HSE06 hybrid DFT gives olivine-type Mn2SnSe4 a computed least direct gap of 1.42 eV and a computed band gap with spin-orbit coupling of 1.32 eV. HSE06 hybrid DFT predicts that Lu3Mg2CrS8 [No. 166] has a computed least direct gap of 2.74 eV. HSE06 hybrid DFT predicts that AgAlSe2 [No. 166] has a computed least direct gap of 2.19 eV and a computed band gap with spin-orbit coupling of 1.78 eV. Experiment gives AgAlSe2 (I-42d) a band gap of 2.55 eV. Experiment gives AgAlSe2 (chalcopyrite, I-42d) a band gap of 2.55 eV. HSE06 hybrid DFT gives NiGa2Se4 [No. 1] a computed least direct gap of 1.97 eV. r²SCAN+U predicts that CoTe2O5 [No. 62] has a computed least direct gap of 2.98 eV and a computed band gap with spin-orbit coupling of 2.90 eV. HSE06 hybrid DFT predicts that O3-NaCrO2 [No. 166] has a computed least direct gap of 4.88 eV. HSE06 hybrid DFT gives Fr4TiSe4 [No. 121] a computed least direct gap of 3.08 eV, a computed band gap with spin-orbit coupling of 2.95 eV and a computed least direct gap with spin-orbit coupling of 2.95 eV. HSE06 hybrid DFT gives Na2S2O5 [No. 14] a computed least direct gap of 4.90 eV and a computed band gap with spin-orbit coupling of 4.89 eV. HSE06 hybrid DFT predicts that Na2SO4 [No. 63] has a computed least direct gap of 7.33 eV and a computed band gap with spin-orbit coupling of 7.10 eV. HSE06 hybrid DFT predicts that Rb3TbDy2O6 [C2/m] (remark: 4f levels left out) has a computed least direct gap of 5.16 eV. HSE06 hybrid DFT gives Si2BAs [No. 122] a computed least direct gap of 0.63 eV, a computed band gap with spin-orbit coupling of 0.58 eV and a computed least direct gap with spin-orbit coupling of 0.58 eV. HSE06 hybrid DFT gives Cu2CoSn3S8 [No. 166] a computed least direct gap of 0.89 eV. HSE06 hybrid DFT gives MgSiAsP [I212121] a computed least direct gap of 1.89 eV and a computed band gap with spin-orbit coupling of 1.87 eV. r2SCAN meta-GGA gives IrTeCl2 [No. 12] a computed least direct gap of 1.30 eV and a computed band gap with spin-orbit coupling of 1.13 eV. r²SCAN+rVV10 predicts that RbK5As2 [No. 156] has a computed least direct gap of 0.55 eV. r²SCAN+rVV10 predicts that C9H10BrNO4S [No. 2] has a computed least direct gap of 3.98 eV.